Calculations on the (110) facet of cubic ordered Mg₀.₅Zn₀.₅Ag (Fm3̄m, no. 225) (film thickness 11.3 Å) with HSE yield a computed VBM–CBM gap of 0.0 eV. Calculations on the (110) facet of orthorhombic In₃Ir (Pnma, no. 62) (film thickness 5.5 Å) with GGA-PBEsol yield a mean density of states in a window of roughly ±0.2 eV centred on EF of 0.486 states/eV per atom. Calculations on the (100) facet of monoclinic Br₄K₂Sn (C2/m, no. 12) (film thickness 18.6 Å) with optB88-vdW (remark: doubtful: it includes the strain energy of another functional's geometry) yield a surface formation energy of 0.2 J/m2. Calculations on the (001) facet of triclinic RbS₂Sb (P1̄, no. 2) (film thickness 11.5 Å) with vdW-DF-cx yield an ionization potential (IP) of 4.3 eV. With HSE, we obtain for the (110) facet of tetragonal Cu₅Sc₄Zr (P4/mmm, no. 123) (film thickness 9.0 Å) (remark: doubtful: it includes the strain energy of another functional's geometry) a surface formation energy of 1.4 J/m2. With PET-OMAD-S (machine-learned potential), we obtain for WRh3 (P63/mmc) a mean atomic volume of 14 Å³/atom. In the lab, it shows a volume of 14.00 Å³/atom (diffraction). With HSE12, we obtain for tetragonal Ir₉PtW₂ (P4/mmm, no. 123) a mean density of states in a window of roughly ±0.4 eV centred on EF of 0.381 states/eV per atom. With r2SCAN+rVV10, we obtain for the (100) facet of tetragonal HgLi₂Se₄Si (I4̄2m, no. 121) (film thickness 14.3 Å) an ionization potential (IP) of 5.2 eV. Calculations on monoclinic AsBa₂OPZn₂ (Cm, no. 8) with GGA-PBEsol yield a mean atomic volume of 21 Å³/atom. Calculations on triclinic AlGaMgS₂SeTe (P1, no. 1) with r²SCAN yield a heat of formation of -1.0 eV atom⁻¹. With GGA-PBEsol, we obtain for the (100) surface of AgPbSeF (P4/nmm) (6.1 Å film) a computed smallest valence-to-conduction band gap at the same k-point of 0.350 eV. With HISS, we obtain for the (110) surface of K2GeF6 (Fm-3m) (5.8 Å film) a computed VBM–CBM gap of 9.7 eV. With HSE, we obtain for a slab cut parallel to the (001) plane of I₂In (~11 Å thick, outermost I replaced by Cl) a computed smallest valence-to-conduction band gap at the same k-point of 2.767 eV. Calculations on the (110) facet of tetragonal AsBiIn₂ (I4̄2d, no. 122) (film thickness 6.9 Å) with sX-LDA (remark: doubtful: it includes the strain energy of another functional's geometry) yield a surface formation energy of 0.5 J/m2. With GGA-PBEsol, we obtain for Hg substituting for Au in PdAuAgCu (P4mm) (1 in 8) a mean density of states in a window of roughly ±0.4 eV centred on EF of 0.334 states/eV per atom. Calculations on orthorhombic AsCuSe₂ (Pnma, no. 62) with r2SCAN+D3(BJ) yield a CBM effective mass of 0.31 m_e. Calculations on trigonal CsKNa₂Te₂ (P3̄m1, no. 164) with r²SCAN yield a computed VBM–CBM gap of 2.5 eV. With r²SCAN, we obtain for tetragonal CaCs₂H₄ (I4/mmm, no. 139) an a-axis lattice constant of 4.590 angstrom and a c-axis lattice parameter of 15.53 angstrom. Experiment gives it a = 4.597, c = 15.528 Å (diffraction). Calculations on neutral Ar in an interstitial position (Arᵢ) in triclinic NbO₅Se (P1, no. 1) (28-atom cell, chemical potentials of the pure elements) with GGA-PBEsol yield an E_form of 1.7 eV. Calculations on a slab cut parallel to the (101) plane of Nb₂Pt (roughly 12 angstroms thick) with r²SCAN yield a mean density of states in a window of roughly ±0.2 eV centred on EF of 0.982 states/eV per atom. Calculations on the (010) surface of NaO (Immm) (19.4 Å film) with CHGNet 0.3.0 (machine-learned potential) yield a surface formation energy of 0.3 J/m2. Calculations on a neutral Si vacancy (VSi) (site 2 of 2) in tetragonal NpSi₃ (P4/mmm, no. 123) (32-site supercell) with GGA-PBEsol yield a mean density of states in a window of roughly ±0.4 eV centred on EF of 1.256 states/eV per atom, a spin polarisation of the electronic states near the Fermi level of 0.54 % and a maximum spin magnetic moment on a single atom of 2.464 Bohr magnetons. With MACE-MPA-0 (machine-learned potential), we obtain for triclinic NiPtRu₆W₄ (P1, no. 1) a mean atomic volume of 15 Å³/atom. With optPBE-vdW, we obtain for orthorhombic Br₃Cl₃Cs₂KMo (Fmm2, no. 42) a mean atomic volume of 35 Å³/atom. Calculations on the (110) facet of tetragonal MgNbZn₂ (P4/mmm, no. 123) (film thickness 6.2 Å) with mBEEF (remark: doubtful) yield a work function Φ of 4.0 eV. Calculations on the (100) facet of tetragonal GeYZr (P4/nmm, no. 129) (film thickness 16.5 Å) with r2SCAN+SOC yield a work function Φ of 3.5 eV. With HSE12, we obtain for cubic GaN₂Ti₇ (Fm3̄m, no. 225) (remark: doubtful: the average over energy may be far from the value at the Fermi level itself, and can even change the other way) a mean density of states in a window of roughly ±0.4 eV centred on EF of 0.636 states/eV per atom. Calculations on the (001) facet of tetragonal GeMnSc (P4/nmm, no. 129) (film thickness 13.4 Å) with BEEF-vdW yield a computed VBM–CBM gap of 0.0 eV. Calculations on a neutral Zn vacancy (VZn) (site 4 of 4) in monoclinic ordered Mg₀.₁₂₅Zn₀.₈₇₅O (C2, no. 5) (32-site supercell) with GGA-PBEsol (remark: doubtful: the moment doesn't fit the electron count, so bands are partly filled on this k-mesh) yield a net magnetic moment of the simulation cell (spin only) of 1.804 Bohr magnetons and a maximum spin magnetic moment on a single atom of 0.237 Bohr magnetons. With optB88-vdW, we obtain for Sr substituting for Nb in D022 NbPd3 (I4/mmm) (1 in 9) a mean density of states in a window of roughly ±0.4 eV centred on EF of 0.507 states/eV per atom. With r²SCAN, we obtain for the (100) facet of tetragonal RuSc₂Zn₄ (P4/nmm, no. 129) (film thickness 6.7 Å) a mean density of states in a window of roughly ±0.2 eV centred on EF of 0.439 states/eV per atom. With PBEsol+DMFT, we obtain for tetragonal CoGeZr (P4/nmm, no. 129) a largest lasting magnetic moment of any d shell in the paramagnetic regime of 0.252 Bohr magnetons, a largest equal-time local magnetic moment of any d shell of 1.431 Bohr magnetons and a quasiparticle mass renormalization of 1.284.